r²SCAN+rVV10 run on Fe2PdS4 (Imma) finished: maximum magnetic moment on an individual atom = 3.37 μ_B, magnetization = 0.08 T, absolute spin polarisation at the Fermi level = 11 %, ferromagnetic stabilization energy relative to the lowest competing magnetic order = -239 meV per magnetic atom
r2SCAN run on Mn8Si (R-3) finished: maximum magnetic moment on an individual atom = 3.79 μ_B, magnetization = 0.32 T, absolute spin polarisation at the Fermi level = 20 %, ferromagnetic stabilization energy relative to the lowest competing magnetic order = -177 meV per magnetic atom
r2SCAN run on Zr2IrSn (Fm-3m) (remark: the magnetic order is undecided) finished: maximum magnetic moment on an individual atom = 0.49 μ_B, magnetization = 0.08 T, absolute spin polarisation at the Fermi level = 15 %, ferromagnetic stabilization energy relative to the lowest competing magnetic order = -2 meV per magnetic atom
r²SCAN+U run on Na2FeOsO6 (P21/c) finished: maximum magnetic moment on an individual atom = 3.92 μ_B, magnetization = 0.43 T, absolute spin polarisation at the Fermi level = 100 %, ferromagnetic stabilization energy relative to the lowest competing magnetic order = 29 meV per magnetic atom
r²SCAN+U run on CoPdZrO6 (P42nm) finished: maximum magnetic moment on an individual atom = 0.93 μ_B, magnetization = 0.00 T, ferromagnetic stabilization energy relative to the lowest competing magnetic order = -2 meV per magnetic atom
r²SCAN+rVV10 run on Ni2ZrS4 (P2/m) finished: maximum magnetic moment on an individual atom = 1.25 μ_B, magnetization = 0.00 T
r²SCAN+rVV10 run on Cu3SnO5 (P1) finished: maximum magnetic moment on an individual atom = 0.69 μ_B, magnetization = 0.00 T, ferromagnetic stabilization energy relative to the lowest competing magnetic order = -19 meV per magnetic atom
r²SCAN+U run on Cu2MoO5 (C2/m) finished: maximum magnetic moment on an individual atom = 0.63 μ_B, magnetization = 0.00 T, ferromagnetic stabilization energy relative to the lowest competing magnetic order = -13 meV per magnetic atom
r2SCAN run on Pr2Co2In (I41/amd) (remark: 4f moments left out) finished: maximum magnetic moment on an individual atom = 1.58 μ_B, magnetization = 0.19 T, absolute spin polarisation at the Fermi level = 23 %, ferromagnetic stabilization energy relative to the lowest competing magnetic order = 15 meV per magnetic atom
r2SCAN run on Sr2AlRuO6 (Fm-3m) finished: maximum magnetic moment on an individual atom = 1.48 μ_B, magnetization = 0.00 T
r2SCAN run on LaV3SiBi (Pmm2) finished: maximum magnetic moment on an individual atom = 1.59 μ_B, magnetization = 0.00 T, absolute spin polarisation at the Fermi level = 0.00 %, ferromagnetic stabilization energy relative to the lowest competing magnetic order = -6 meV per magnetic atom
r2SCAN run on Ta15CrC16 (Im-3m) finished: maximum magnetic moment on an individual atom = 2.26 μ_B, magnetization = 0.00 T, absolute spin polarisation at the Fermi level = 0.00 %, ferromagnetic stabilization energy relative to the lowest competing magnetic order = -12 meV per magnetic atom
r2SCAN run on Ti5Mo3Fe11 (P-6m2) finished: maximum magnetic moment on an individual atom = 2.55 μ_B, magnetization = 0.00 T, absolute spin polarisation at the Fermi level = 0.00 %
r²SCAN+rVV10 run on SrCr2Te4 (Imma) finished: maximum magnetic moment on an individual atom = 3.33 μ_B, magnetization = 0.34 T, ferromagnetic stabilization energy relative to the lowest competing magnetic order = 28 meV per magnetic atom
r²SCAN+rVV10 run on Ge2TaSe4 (P3m1) (remark: the magnetic order is undecided) finished: maximum magnetic moment on an individual atom = 0.34 μ_B, magnetization = 0.05 T, absolute spin polarisation at the Fermi level = 57 %, ferromagnetic stabilization energy relative to the lowest competing magnetic order = 1 meV per magnetic atom
r²SCAN+U+rVV10 run on MnBr2 (P-3m1) finished: maximum magnetic moment on an individual atom = 4.56 μ_B, magnetization = 0.57 T, ferromagnetic stabilization energy relative to the lowest competing magnetic order = -10 meV per magnetic atom; vs experiment: MnBr2 (trigonal, P-3m1): ordered moment = 5 μB (for Mn, 1.35 K)
r2SCAN run on fct iron platinum finished: maximum magnetic moment on an individual atom = 3.29 μ_B, magnetization = 1.49 T, absolute spin polarisation at the Fermi level = 56 %, ferromagnetic stabilization energy relative to the lowest competing magnetic order = 24 meV per magnetic atom; vs experiment: ordered moment = 2.8 μB (for Fe, by neutron diffraction, on a bulk sample), net moment = 1.7 μB/atom
r2SCAN run on HfFe9Ge4Si2Bi (R3m) finished: maximum magnetic moment on an individual atom = 2.69 μ_B, magnetization = 0.39 T, absolute spin polarisation at the Fermi level = 21 %, ferromagnetic stabilization energy relative to the lowest competing magnetic order = -33 meV per magnetic atom
r2SCAN run on ErFeZn2 (P-3m1) (remark: 4f moments left out; the magnetic order is undecided) finished: maximum magnetic moment on an individual atom = 2.85 μ_B, magnetization = 0.44 T, absolute spin polarisation at the Fermi level = 20 %, ferromagnetic stabilization energy relative to the lowest competing magnetic order = 3 meV per magnetic atom
r²SCAN+U run on CuV2O4 (C2/c) finished: maximum magnetic moment on an individual atom = 1.47 μ_B
r²SCAN+U+rVV10 run on K2VO(SO4)2 (Cc) (remark: the magnetic order is undecided) finished: maximum magnetic moment on an individual atom = 0.71 μ_B, magnetization = 0.06 T, ferromagnetic stabilization energy relative to the lowest competing magnetic order = 0.0 meV per magnetic atom
r²SCAN+rVV10 run on C15 NbCo2 finished: maximum magnetic moment on an individual atom = 1.59 μ_B, magnetization = 1.00 T, absolute spin polarisation at the Fermi level = 7 %, ferromagnetic stabilization energy relative to the lowest competing magnetic order = 66 meV per magnetic atom
r2SCAN run on Co7Zn (Fm-3m) finished: maximum magnetic moment on an individual atom = 2.00 μ_B, magnetization = 1.63 T, absolute spin polarisation at the Fermi level = 75 %, ferromagnetic stabilization energy relative to the lowest competing magnetic order = 116 meV per magnetic atom
r²SCAN+U run on MgTi3V9O16 (R-3m) finished: maximum magnetic moment on an individual atom = 2.15 μ_B, magnetization = 0.00 T, ferromagnetic stabilization energy relative to the lowest competing magnetic order = -216 meV per magnetic atom